First-principles data

formula & space group & system & method & remark & result & measured \\
\hline
Ta₂GeC & Immm & - & PBEsol & - & electronic DOS in a window of about ±0.2 eV centered on the Fermi energy 0.270 states/eV per atom; Fermi velocity averaged over the Fermi surface 5.043 10⁵ m/s & - \\
ZnMn₃O₇ & R3̄ & (0001) plane strained biaxially by -1% & PBEsol & - & unit-cell edge length a 7.432 Å; c-axis lattice parameter 14.47 Å; volumetric mass density 4.927 g cm⁻³; mean nearest-neighbour distance 1.867 Å; min. O–1NN distance 1.838 Å; longest O bond length in the first coordination shell 1.954 Å & unstrained ZnMn3O7 (R-3): a = 7.55, c = 14.22 Å (X-ray diffraction) \\
NbReSSe₃ & P3m1 & - & LDA & - & formation enthalpy -0.59 eV atom⁻¹ & - \\
ordered Ga₀.₅InAl₀.₅O₃ & R3 & - & PBEsol & without LO-TO splitting & highest phonon wavenumber at q = 0 (without LO–TO splitting) 650 1/cm & - \\
defect chalcopyrite zinc indium selenide & - & - & PBE & - & calculated direct band gap 0.969 eV & smallest direct gap = 1.82 eV (thiogallate, 300 K, optical) \\
Fe2Pt3 & R-3m & -1.5% biaxial strain in the (0001) plane & LDA & - & electronic DOS in a window of about ±0.2 eV centered on the Fermi energy 1.215 states/eV per atom; spin polarisation in the vicinity of the Fermi level -24.38 %; max. atomic spin moment m_s 2.612 Bohr magnetons; average of the two in-plane principal stresses (tension taken as positive) -3.410 GPa & - \\
Ta₃ZrC₄ & Cmmm & - & WC & doubtful: it includes the strain energy of another functional's geometry & formation enthalpy -0.77 eV atom⁻¹ & - \\
Ni3Si & Pm-3m & on the lattice of Ni3Ge & LDA & - & bulk elastic modulus 207 GPa & - \\